Simulation summary

germanium disulfide (space group P42/nmc, no. 137) | Boltzmann equation in r2SCAN+D4 | Wigner coherence term as a fraction of the total lattice thermal conductivity at 300 K (r2SCAN, Boltzmann transport) 1.00 % | average lattice thermal conductivity at 300 K from the Boltzmann transport equation with r2SCAN 26.28 W/m·K | mode-averaged phonon linewidth normalized by frequency at 300 K in r2SCAN with van der Waals corrections 0.8 % | minimum principal component of κph(300 K) from the BTE at the r²SCAN level 1.13 W/m·K | lattice thermal conductivity anisotropy κ_max/κ_min at 300 K (dispersion-corrected r2SCAN) 34.5
NaSmSe2 (space group R-3m, no. 166) | Boltzmann equation in r2SCAN | Wigner coherence term as a fraction of the total lattice thermal conductivity at 300 K (r2SCAN, Boltzmann transport) 3.00 % | anisotropy factor κ_lat(max)/κ_lat(min) at T = 300 K from the BTE with the r2SCAN meta-GGA 3.13 | minimum principal component of κph(300 K) from the BTE at the r²SCAN level 1.31 W/m·K | average phonon linewidth-to-frequency ratio at 300 K from the Boltzmann transport equation with r2SCAN 2.00 % | isotropic average of the lattice thermal conductivity at 300 K at the r2SCAN level 3.17 W/m·K
α-Si3N4 (space group P31c) | Boltzmann equation in r2SCAN | Wigner coherence term as a fraction of the total lattice thermal conductivity at 300 K (r2SCAN, Boltzmann transport) 0.37 % | anisotropy factor κ_lat(max)/κ_lat(min) at T = 300 K from the BTE with the r2SCAN meta-GGA 1.31 | minimum principal component of κph(300 K) from the BTE at the r²SCAN level 139.78 W/m·K | average phonon linewidth-to-frequency ratio at 300 K from the Boltzmann transport equation with r2SCAN 0.17 % | average lattice thermal conductivity at 300 K from the Boltzmann transport equation with r2SCAN 154.28 W/m·K | r²SCAN κl,avg at T = 300 K and grain size d = 20 nm 12.83 W/m·K [experimental value: thermal conductivity 59 W/(m K) (300 K)]
tetragonal lead tellurite | Boltzmann equation in r2SCAN+rVV10 | Wigner coherence term as a fraction of the total lattice thermal conductivity at 300 K (r2SCAN, Boltzmann transport) 29.31 % | anisotropy factor κ_lat(max)/κ_lat(min) at T = 300 K from the BTE with the r2SCAN meta-GGA 1.03 | minimum principal component of κph(300 K) from the BTE at the r²SCAN level 0.97 W/m·K | average phonon linewidth-to-frequency ratio at 300 K from the Boltzmann transport equation with r2SCAN 5.40 % | average lattice thermal conductivity at 300 K from the Boltzmann transport equation with r2SCAN 0.99 W/m·K
InGaO3 II | Boltzmann equation in r2SCAN | Wigner coherence term as a fraction of the total lattice thermal conductivity at 300 K (r2SCAN, Boltzmann transport) 1.21 % | anisotropy factor κ_lat(max)/κ_lat(min) at T = 300 K from the BTE with the r2SCAN meta-GGA 1.09 | minimum principal component of κph(300 K) from the BTE at the r²SCAN level 22.06 W/m·K | average phonon linewidth-to-frequency ratio at 300 K from the Boltzmann transport equation with r2SCAN 1.56 % | isotropic average of the lattice thermal conductivity at 300 K at the r2SCAN level 23.4 W/m·K
SiSeS (space group P21/c) | Boltzmann equation in r2SCAN+rVV10 | Wigner coherence term as a fraction of the total lattice thermal conductivity at 300 K (r2SCAN, Boltzmann transport) 2.00 % | lattice thermal conductivity anisotropy κ_max/κ_min at 300 K (dispersion-corrected r2SCAN) 6.9 | minimum principal component of κph(300 K) from the BTE at the r²SCAN level 0.87 W/m·K | mode-averaged phonon linewidth normalized by frequency at 300 K in r2SCAN with van der Waals corrections 1.0 % | average lattice thermal conductivity at 300 K from the Boltzmann transport equation with r2SCAN 3.27 W/m·K
AlSbO3 (space group P21/c, no. 14) | Boltzmann equation in r2SCAN | Wigner coherence term as a fraction of the total lattice thermal conductivity at 300 K (r2SCAN, Boltzmann transport) 13.08 % | anisotropy factor κ_lat(max)/κ_lat(min) at T = 300 K from the BTE with the r2SCAN meta-GGA 1.50 | minimum principal component of κph(300 K) from the BTE at the r²SCAN level 3.44 W/m·K | average phonon linewidth-to-frequency ratio at 300 K from the Boltzmann transport equation with r2SCAN 2.41 % | isotropic average of the lattice thermal conductivity at 300 K at the r2SCAN level 4.52 W/m·K
hexagonal ZIS (space group P-3m1, no. 164) | Boltzmann equation in r2SCAN+rVV10 | Wigner coherence term as a fraction of the total lattice thermal conductivity at 300 K (r2SCAN, Boltzmann transport) 2.95 % | anisotropy factor κ_lat(max)/κ_lat(min) at T = 300 K from the BTE with the r2SCAN meta-GGA 7.00 | lattice thermal conductivity along the least conductive direction at 300 K (dispersion-corrected r2SCAN) 0.81 W/m·K | mode-averaged phonon linewidth normalized by frequency at 300 K in r2SCAN with van der Waals corrections 6.4 % | average lattice thermal conductivity at 300 K from the Boltzmann transport equation with r2SCAN 4.03 W/m·K
ordered BeGeSb1.5P0.5 (space group C2, no. 5) | Boltzmann equation in r2SCAN | Wigner coherence term as a fraction of the total lattice thermal conductivity at 300 K (r2SCAN, Boltzmann transport) 0.09 % | anisotropy factor κ_lat(max)/κ_lat(min) at T = 300 K from the BTE with the r2SCAN meta-GGA 1.16 | minimum principal component of κph(300 K) from the BTE at the r²SCAN level 25.86 W/m·K | mean relative phonon linewidth at 300 K (r2SCAN) 0.4 % | average lattice thermal conductivity at 300 K from the Boltzmann transport equation with r2SCAN 28.08 W/m·K
GaAl2N3 (space group Cm, no. 8) | Boltzmann equation in r2SCAN | Wigner coherence term as a fraction of the total lattice thermal conductivity at 300 K (r2SCAN, Boltzmann transport) 0.10 % | anisotropy factor κ_lat(max)/κ_lat(min) at T = 300 K from the BTE with the r2SCAN meta-GGA 1.47 | minimum principal component of κph(300 K) from the BTE at the r²SCAN level 105.82 W/m·K | average phonon linewidth-to-frequency ratio at 300 K from the Boltzmann transport equation with r2SCAN 0.26 % | average lattice thermal conductivity at 300 K from the Boltzmann transport equation with r2SCAN 129.22 W/m·K | r²SCAN κl,avg at T = 300 K and grain size d = 20 nm 14.4 W/m·K
Cu2MgIn2S5 (space group Cm, no. 8) | Boltzmann equation in r2SCAN | Wigner coherence term as a fraction of the total lattice thermal conductivity at 300 K (r2SCAN, Boltzmann transport) 2.64 % | anisotropy factor κ_lat(max)/κ_lat(min) at T = 300 K from the BTE with the r2SCAN meta-GGA 1.22 | minimum principal component of κph(300 K) from the BTE at the r²SCAN level 5.11 W/m·K | average phonon linewidth-to-frequency ratio at 300 K from the Boltzmann transport equation with r2SCAN 2.91 % | average lattice thermal conductivity at 300 K from the Boltzmann transport equation with r2SCAN 5.53 W/m·K
Al8SiO14 (space group Pmc21) | Boltzmann equation in r2SCAN+rVV10 | Wigner coherence term as a fraction of the total lattice thermal conductivity at 300 K (r2SCAN, Boltzmann transport) 4.28 % | average phonon linewidth-to-frequency ratio at 300 K from the Boltzmann transport equation with r2SCAN 0.87 %
β-Ca2SiO4 (space group P21/c) | Boltzmann equation in r2SCAN | Wigner coherence term as a fraction of the total lattice thermal conductivity at 300 K (r2SCAN, Boltzmann transport) 23.58 % | anisotropy factor κ_lat(max)/κ_lat(min) at T = 300 K from the BTE with the r2SCAN meta-GGA 1.31 | minimum principal component of κph(300 K) from the BTE at the r²SCAN level 2.60 W/m·K | average phonon linewidth-to-frequency ratio at 300 K from the Boltzmann transport equation with r2SCAN 2.73 % | isotropic average of the lattice thermal conductivity at 300 K at the r2SCAN level 2.89 W/m·K